DFT results

With PET-OMat-S (machine-learned potential), we obtain for Cd3LuY2 in P-3m1 an E_f of -0.35 eV/atom.
With DFT (PBEsol), we obtain for ClF2Li in P63/mmc (remark: doubtful: the cell is unstable against strain in DFT) an elastic modulus C11 of 52.83 GPa, an elastic modulus C12 of 21.09 GPa, an elastic modulus C13 of 25.74 GPa, an elastic modulus C33 of 152.4 GPa and an elastic modulus C44 of -9.89 GPa.
Calculations on CuNiSb2Sr2 in P-6m2 (biaxial ε∥ = +2.4%, (0001) plane) with DFT (PBEsol) yield a volume per atom of 25.6 Å³/atom.
Calculations on BaPtBiO6 in P312 with DFT (PBEsol) yield a B0 of 86 GPa.
Calculations on Al3CuTi in I4mm with DFT (PBEsol) yield a computed band-gap energy of 0.00 eV.
Calculations on LiAl2NbO6 in R3 with r2SCAN meta-GGA yield a θD^el of 710.9 K.
With HSE06 hybrid DFT, we obtain for Br2KLi4N in R-3m a computed band-gap energy of 2.11 eV.
With DFT (PBEsol), we obtain for V3Mo2 in I4/mmm (on the lattice of Ti3Mo2) an electronic density of states near the Fermi level (within about 0.2 eV) of 1.135 states/eV per atom, a direction-averaged Drude plasma frequency of 6.029 eV, a free-carrier plasma energy in the ab plane of 6.336 eV, a Drude plasma frequency for light polarized along c of 5.361 eV, a direction-averaged resistivity scaling figure of merit (ρ0λ) of 6.612 10⁻¹⁶ Ω m² and a ρ0λ within the basal plane of 5.912 10⁻¹⁶ Ω m².
With LAK, we obtain for In2TiY2 in Immm an electronic density of states near the Fermi level (within about 0.2 eV) of 0.475 states/eV per atom, a spin polarization P close to the Fermi level of 30.60 % and a maximum atom-resolved spin moment of 1.283 μ_B.
Calculations on Zn2SnS2Se in P3m1 with DFT (PBEsol) yield a crystallographic density Dx of 4.645 g/cc, a mean distance to the closest neighbouring atom of 2.402 angstrom, a cell parameter a of 3.829 angstrom, a c of 11.05 angstrom and an average Zn-site bond length (6 nearest neighbors) of 2.906 angstrom.
Calculations on HfPtS8Sn2 in C2/m with r2SCAN meta-GGA yield a volume per atom of 22.8 Å³/atom.
With DFT (PBEsol), we obtain for In7Sn3 in C2/m a wavenumber of the lowest-lying optical phonon at the Brillouin zone centre (negative if imaginary) of 24.09 cm^-1.
Calculations on HgPb2Se4Sn in R-3m with r2SCAN meta-GGA (remark: doubtful: the gap is so narrow that the bands may be inverted) yield an electron effective mass m* of 0.19 m₀.
With DFT-LDA, we obtain for HgZnSn2Sb4 in I-4 (+4.5% shear strain between [110] and [001]) a strain energy Es of 5.732 meV atom⁻¹ and a stress in shear of 1.286 GPa.
With HSE06 hybrid DFT, we obtain for orthorhombic GeNi (biaxial ε∥ = -1%, (001) plane) a computed band-gap energy of 0.00 eV.
With r2SCAN meta-GGA, we obtain for CaMgHf2O6 in Imm2 a wavenumber of the lowest-lying optical phonon at the Brillouin zone centre (negative if imaginary) of 88.39 cm^-1, a ⟨ε∞⟩ of 4.038 and a static refractive index n(0) averaged over directions of 2.010.
With r2SCAN meta-GGA, we obtain for Ag3Ni5 in Cmmm (at the lattice parameters of Pd5Ag3) (remark: doubtful: the run may have ended in a false, metastable or unconverged electronic or spin state) a wavenumber of the lowest-lying optical phonon at the Brillouin zone centre (negative if imaginary) of -150.8 cm^-1.
Calculations on CrGaO8V2 in C2/m with r2SCAN meta-GGA (remark: without LO-TO splitting) yield an ω_max(Γ) of 947 cm^-1.
With rVV10, we obtain for As4BeGe2Mg in I-42m (remark: without LO-TO splitting) an ω_max(Γ) of 484 cm^-1.
Calculations on LaRu2Ga2B in P4/mmm with SevenNet-l3i5 (machine-learned potential) yield an elastic modulus C44 of 37.14 GPa, a polycrystalline Poisson's ratio ν (Hill average) of 0.319, a speed of sound (longitudinal, polycrystalline) of 4.830 km s⁻¹, a speed of sound (shear waves, polycrystal) of 2.489 km s⁻¹ and a θD^el of 324.6 K.
Calculations on K4Pt2S2SeTe in Cm with r2SCAN meta-GGA yield a B0 of 33 GPa.
Calculations on Co3TaTi4 in P4/mmm (uniaxial strain ε = +1.6% along [110]) with rMS-RPBEl yield a volume per atom of 14.1 Å³/atom.
Calculations on NPY10 in P2/m with r2SCAN meta-GGA yield a min. Y–1NN distance of 2.468 angstrom and a distance from Y to its farthest first-shell neighbor of 3.915 angstrom.
With HSE06 hybrid DFT, we obtain for C2GeSi in R3m a computed band-gap energy of 1.13 eV.
With r²SCAN+D3(BJ)-ATM, we obtain for titanite-type CaSi2O5 in C2/c an E_f of -3.17 eV/atom. In experiments on CaSi2O5 (P-1), the formation enthalpy is -3.217 eV per atom (by high-temperature oxide melt calorimetry).
Calculations on GeLaNi in I41md with DFT (PBEsol) yield an electronic density of states near the Fermi level (within about 0.2 eV) of 0.745 states/eV per atom, a VRH shear modulus G of 32.41 GPa, an aggregate Young's modulus Y (VRH) of 87.54 GPa, an elastic modulus C11 of 140.5 GPa, an elastic modulus C12 of 69.48 GPa and an elastic modulus C13 of 77.30 GPa.
Calculations on GeNaSb in P63mc (biaxial ε∥ = +1%, (0001) plane) with DFT (PBEsol) yield a volume per atom of 27.7 Å³/atom.
Calculations on AsGaNa in C2/m (+1.12% [001]/[010] shear strain) with HSE06 hybrid DFT yield a mean distance to the closest neighbouring atom of 2.661 angstrom, a min. Ga–1NN distance of 2.516 angstrom and a distance from Ga to its farthest first-shell neighbor of 2.612 angstrom.
With r²SCAN+rVV10, we obtain for AlSe3TeTlZn in P1 a volume per atom of 27.3 Å³/atom.
Calculations on monoclinic Ga2O3 (biaxial ε∥ = -1.5%, (010) plane) with PET-OMAD-S (machine-learned potential) yield a strain energy Es of 5.195 meV atom⁻¹ and an average of the two in-plane principal stresses (tension taken as positive) of -5.311 GPa.
With r2SCAN meta-GGA, we obtain for Cl5NbRb2Se in I4mm a cell parameter a of 7.156 angstrom, a c of 10.34 angstrom, a crystallographic density Dx of 3.261 g/cc, a mean distance to the closest neighbouring atom of 2.676 angstrom, a min. Cl–1NN distance of 2.417 angstrom and a distance from Cl to its farthest first-shell neighbor of 2.604 angstrom.
Calculations on Ag2BaF8Ti in P2/m (4 GPa) with r2SCAN meta-GGA (remark: without LO-TO splitting) yield an ω_max(Γ) of 603 cm^-1.